DFT results

According to EAM (force field), Fe9CoPd2 [P4/mmm] (remark: without LO-TO splitting) has a maximum zone-center phonon frequency (no LO-TO splitting) of 308 cm-1.
According to MACE-MPA-0 (machine-learned potential), a sheet of PbTe (remark: without LO-TO splitting) has a maximum zone-center phonon frequency (no LO-TO splitting) of 130 cm-1.
According to MACE-MPA-0 (machine-learned potential), In2SbAs [P-4m2] (+3% uniaxial strain along [001]) (remark: without LO-TO splitting) has a maximum zone-center phonon frequency (no LO-TO splitting) of 195 cm-1.
At the DFT-PBEsol level, CdTiO3 [R3c] (on the lattice of ZnTiO3) (remark: without LO-TO splitting) shows a maximum zone-center phonon frequency (no LO-TO splitting) of 877 cm-1. As measured, unstrained CdTiO3 (R-3) has a highest zone-centre phonon of 694 cm⁻¹ (powder, Raman spectroscopy).
According to DFT-PBE, rock-salt ScAs [Fm-3m] (-2% biaxial strain in the (001) plane) (remark: without LO-TO splitting) has a maximum zone-center phonon frequency (no LO-TO splitting) of 263 cm-1.
At the PET-OMat-S (machine-learned potential) level, ZrTi [Pm-3m] (at 10 GPa) (remark: without LO-TO splitting) shows a maximum zone-center phonon frequency (no LO-TO splitting) of 234 cm-1.
According to DFT-PBEsol, SnSi2Ge3 [I-4m2] (+0.75% biaxial strain in the (001) plane) (remark: without LO-TO splitting) has a maximum zone-center phonon frequency (no LO-TO splitting) of 378 cm-1.
At the SevenNet-l3i5 (machine-learned potential) level, Na6Te2O8FCl [Fm-3m] (remark: without LO-TO splitting) shows a maximum zone-center phonon frequency (no LO-TO splitting) of 776 cm-1.
At the SevenNet-l3i5 (machine-learned potential) level, Ge7Si3 [R3m] (remark: without LO-TO splitting) shows a maximum zone-center phonon frequency (no LO-TO splitting) of 417 cm-1.
According to GFN1-xTB (tight binding), wurtzite aluminum arsenide (remark: without LO-TO splitting) has a maximum zone-center phonon frequency (no LO-TO splitting) of 343 cm-1. As measured, AlAs (zinc blende, F-43m) has a highest zone-centre phonon of 363 cm⁻¹ (Raman).
At the DFT-PBEsol level, Zn3Hg3Se2Te4 [P3m1] (remark: without LO-TO splitting) shows a maximum zone-center phonon frequency (no LO-TO splitting) of 213 cm-1.
At the DFT-PBEsol level, tetragonal cuprous sulfide (+1% uniaxial strain along [110], other dimensions held) (remark: without LO-TO splitting) shows a maximum zone-center phonon frequency (no LO-TO splitting) of 333 cm-1.
According to PET-OMat-S (machine-learned potential), Cu4GaNbO8 [I-4m2] (remark: without LO-TO splitting) has a maximum zone-center phonon frequency (no LO-TO splitting) of 792 cm-1.
At the WC level, a sheet of NbS2 (remark: without LO-TO splitting) shows a maximum zone-center phonon frequency (no LO-TO splitting) of 400 cm-1.
According to WC, an atomically thin sheet of vanadium disulfide (remark: without LO-TO splitting) has a maximum zone-center phonon frequency (no LO-TO splitting) of 420 cm-1.
At the CHGNet 0.3.0 (machine-learned potential) level, a sheet of Mo2Se2TeS (+0.75% biaxial strain in its plane) (remark: without LO-TO splitting) shows a maximum zone-center phonon frequency (no LO-TO splitting) of 257 cm-1.
According to DFT-PBE, 4H-silicon carbide (+1.5% biaxial strain in the (0001) plane) (remark: without LO-TO splitting) has a maximum zone-center phonon frequency (no LO-TO splitting) of 881 cm-1. When unstrained SiC (3-layer polytype, F-43m) is measured, the highest zone-centre phonon is 795 cm⁻¹ (Raman).
According to DFT-PBEsol, alpha′-Ag3In [Pm-3m] (remark: without LO-TO splitting) has a maximum zone-center phonon frequency (no LO-TO splitting) of 158 cm-1.
At the MACE-MPA-0+D3(BJ) (machine-learned potential) level, PbAl2HfO6 [R32] (remark: without LO-TO splitting) shows a maximum zone-center phonon frequency (no LO-TO splitting) of 772 cm-1.
At the PBE+D3(BJ) level, AlBNAs [P-6m2] (remark: without LO-TO splitting) shows a maximum zone-center phonon frequency (no LO-TO splitting) of 952 cm-1.
According to DFT-PBEsol, SrBi2O6 [P-31m] (-1.5% uniaxial strain along [0001]) (remark: without LO-TO splitting) has a maximum zone-center phonon frequency (no LO-TO splitting) of 562 cm-1.
According to DFT-PBEsol, PdPt [P4/mmm] (on the lattice of NiPt) (remark: without LO-TO splitting) has a maximum zone-center phonon frequency (no LO-TO splitting) of 302 cm-1.
According to MACE-MPA-0 (machine-learned potential), hafnium germanate [Cmmm] (remark: without LO-TO splitting) has a maximum zone-center phonon frequency (no LO-TO splitting) of 763 cm-1.
At the PET-OMat-S (machine-learned potential) level, an atomically thin sheet of ScBCO (on the lattice of InBCO) (remark: without LO-TO splitting) shows a maximum zone-center phonon frequency (no LO-TO splitting) of 750 cm-1.